CuAu-type In₀.₅Ga₀.₅P by GW (G₀W₀@PBE) -> calculated lowest direct bandgap 1.698 eV [measured: In0.5Ga0.5P (alloy, F-43m): band gap 1.9 eV (295 K)]
Ni3Sn-type Ti₃In by WC -> calculated band gap 0.0 eV
ordered MoTe₁.₅S₀.₅, two-dimensional (2D) nanosheet by GGA-PBEsol -> unit-cell parameter a 3.400 Å, cell parameter along the b axis 5.871 Å, mean NN distance 2.548 Å, geometric thickness (center to center of the outermost atoms) 3.745 Å
silicon disulfide [Ibam, orthorhombic], pressure: 8 GPa by PBEsol+D3 -> average volume per atom 18 Å3/atom [measured: SiS2 (I-42d) at ambient pressure: volume 21.34 Å³/atom (diffraction)]